Calculated properties

Within DFT-HSE06, the francium nickel hydride FrNiH (#63) (using the FrPdH cell parameters) (remark: doubtful) is found to have a calculated minimum direct band gap of 0.771 eV.

KIrTe2 (P63/mmc) was studied in DFT (LDA), where its calculated minimum direct band gap equals 0.759 eV.

Within DFT-HSE06, hexagonal ZnTe (#186) (+3% biaxial strain parallel to (11-20), zero out-of-plane strain) is found to have a calculated minimum direct band gap of 1.769 eV, an E_strain of 17.16 meV/atom and an avg. in-plane stress (+ = tension) of 2.968 GPa. Measurements on ZnTe (P63mc) find a band gap of 2.3 eV (nanostructure, micro-photoluminescence of single nanowires at room temperature).

SrTeF6 (#225) was studied in DFT-HSE06, where its calculated minimum direct band gap equals 5.693 eV.

Within AM05, KGe2H3O5 (#1) is found to have a calculated minimum direct band gap of 1.502 eV.

the magnesium zinc selenide Mg3Zn2Se5 (#166) was studied in DFT (LDA), where its calculated minimum direct band gap equals 1.079 eV.

Li3N (Pm-3m) (+1.5% uniaxial strain along [001]) was studied in DFT (LDA), where its calculated minimum direct band gap equals 1.774 eV.

Within evGW0@r2SCAN, Ca2As2O7 (#12) (using the Ca2Ta2O7 cell parameters) is found to have a calculated minimum direct band gap of 6.308 eV.

ZrSn2S2Se4 (#156) was studied in MS2, where its calculated minimum direct band gap equals 1.196 eV.

the barium lead selenide BaPbSe2 (#166) was studied in DFT-HSE06, where its calculated minimum direct band gap equals 2.267 eV.

Within r2SCAN0, the gallium aluminum nitride Ga5AlN6 (#21) is found to have a calculated minimum direct band gap of 4.544 eV.

Within MN15, AgIn3As2S2 (#115) (external pressure of 3 GPa) is found to have a calculated minimum direct band gap of 2.149 eV.

the lithium mercury sulfide Li2HgS2 (#139) was studied in DFT-HSE06, where its calculated minimum direct band gap equals 1.837 eV.

Within DFT-HSE06, Mg2CdZnO4 (R3m) is found to have a calculated minimum direct band gap of 3.102 eV.

Within DFT-HSE06, the aluminum niobium oxide AlNbO4 (#119) (under biaxial strain of +2% in the (001) plane) is found to have a calculated minimum direct band gap of 3.342 eV.

Within TASK, Ga2NAs (#115) (using the Ga2NP cell parameters) is found to have a calculated minimum direct band gap of 0.796 eV.

Within DFT-HSE06, the tungsten telluride WTe2 (#160) is found to have a calculated minimum direct band gap of 1.472 eV.

Within DD-RSH-CAM, the cesium gold sulfide CsAuS (#63) is found to have a calculated minimum direct band gap of 3.814 eV.

Within DFT-HSE06, the tin lead indium iodide SnPbInI7 (#8) is found to have a calculated minimum direct band gap of 2.152 eV.

the magnesium cadmium mercury selenide MgCdHg3Se5 (#160) was studied in HISS, where its calculated minimum direct band gap equals 0.860 eV.

wurtz-stannite Cu2CdSiS4 (uniaxially strained by +1.5% along [010]) was studied in GLLB-SC, where its calculated minimum direct band gap equals 2.626 eV. When unstrained Cu2CdSiS4 (orthorhombic, Pmn21) is measured, the band gap is 2.45 eV.

Sr2AlNbO6 (Fm-3m) (+3% uniaxial strain along [111]) was studied in M08-HX, where its calculated minimum direct band gap equals 7.515 eV.

B2NP (#115) (under biaxial strain of -1% in the (001) plane) was studied in GFN1-xTB (tight binding), where its calculated minimum direct band gap equals 3.379 eV.

the tungsten tin oxide WSnO4 (#52) (+2.25% biaxial strain parallel to (100), zero out-of-plane strain) was studied in r2SCAN+SOC, where its calculated minimum direct band gap equals 1.696 eV. Measurements on unstrained WSnO4 (β (cubic), P213) find a band gap of 2.7 eV (direct, approximate).